DFT results

Within rVV10, C10H6Cl2N2O4 (P-1) (biaxially strained by -2% in the (001) plane) is found to have a calculated smallest direct gap of 1.288 eV.
Sc3CoIn (P63/mmc) was studied in MACE-MPA-0 (machine-learned potential), where its lowest optical phonon at the zone centre (negative if imaginary) equals -46.07 cm⁻¹.
Within r²SCAN, AgIn5 (Cmmm) is found to have a formation energy of 0.03 eV per atom.
EuIn2 (Imma) (in the EuCd2 lattice) was studied in GGA-PBEsol, where its mean distance to the nearest neighbour equals 3.054 Å and its mean distance from the In site to its 3 nearest neighbours equals 2.900 Å.
Within r²SCAN, LaYPt4Ni6 (Immm) (collinear AFM, moments changing sign from one (010) plane to the next) (remark: doubtful) is found to have a volume of 15.8 Å³ per atom.
Within r²SCAN, V3WFe2 (P4/mmm) (in the Ta3WFe2 lattice) (remark: doubtful) is found to have a density of states within about 0.2 eV of the Fermi level of 0.645 states/eV per atom, a spin polarisation near the Fermi level of 27.01 % and a largest spin moment on one atom of 2.845 μB.
UAsS (P4/nmm) was studied in PET-OMat-S (machine-learned potential), where its volume equals 20.0 Å³ per atom. In the lab, it shows a volume of 20.41 Å³/atom (diffraction).
Within GGA-PBEsol, In6P4AsSb (P3m1) (at 1.5 GPa) is found to have a volume of 26.5 Å³ per atom.